Simulation summary

formula; space group; system; method; remark; result; experiment
orthorhombic nickel germanide; Pnma; -; DFT-PBEsol; -; density of states N(E) averaged over approximately EF ± 0.2 eV 0.275 states/eV per atom; -
wurtzite InN; P63mc; -; PBEsol+D3(BJ); doubtful; "single-crystal elastic constant C44 41.48 GPa; isotropic Poisson ratio (VRH) 0.343; Vickers hardness (empirical model) 6.917 GPa; longitudinal wave speed cL in a polycrystal 5.274 km s⁻¹; speed of sound (shear waves, polycrystal) 2.579 km s⁻¹; elastic Debye temperature θD 345.7 K"; "Vickers hardness = 11.2 GPa, Debye temperature = 660 K (298 K); InN (P63mc): C44 = 55 GPa (film, grazing-incidence inelastic x-ray scattering)"
Ti8CN3; P2/m; +1.5% uniaxial strain along [010]; DFT-r2SCAN; -; calculated band-gap energy 0.00 eV; -
orthorhombic tridymite (silica); C2221; -; DFT-PBEsol; -; "cell length a 4.982 Å; length of lattice vector b 8.840 Å; lattice parameter c 8.311 Å; density 2.181 g/cm³; average nearest-neighbor distance 1.615 Å; shortest interatomic distance involving Si 1.610 Å"; a = 5.034, b = 8.755, c = 8.212 Å (diffraction, on the paper's own axes), density = 2.26 g/cm³ (α-tridymite, natural mineral)
rhombohedral NaBiS2 (sodium bismuth sulfide); R-3m; under biaxial strain of +2.25% in the (0001) plane; DFT-PBEsol; -; relative change in the (0001) interplanar spacing -1.996 %; -
orthorhombic In2Sb2Se3Te3; Imm2; -; PET-MAD-S 1.6 (machine-learned potential); -; cell volume per atom 28.5 Å3/atom; -
monoclinic In3Cu5O4; C2/m; -; DFT-r2SCAN; -; ΔEf -0.47 eV per atom; -
HfVSiGe; Pmm2; at 10 GPa; WC; -; density of states N(E) averaged over approximately EF ± 0.2 eV 0.482 states/eV per atom; -
monoclinic PbCdTe2; C2/m; -1.5% (001) biaxial strain, out-of-plane dimension fixed; DFT-PBE; -; "strain energy Es 5.016 meV per atom; mean biaxial stress (tension positive) -1.656 GPa"; -
SnPt4Se10; -; isolated sheet, biaxial in-plane strain ε = +2%; DFT-PBE; -; "strain energy Es 8.978 meV per atom; average in-plane stress (tensile positive) 1.682 N/m"; -
WMoS4; P-6m2; +3% biaxial strain in the (0001) plane, other dimensions held; DFT-PBEsol; -; calculated band-gap energy 0.43 eV; unstrained WMoS4 (alloy, P63/mmc): band gap = 1.4 eV (photoluminescence at ambient conditions)
rhombohedral Hf3ZrC4; R-3m; -; revTPSS; -; density of states N(E) averaged over approximately EF ± 0.2 eV 0.143 states/eV per atom; -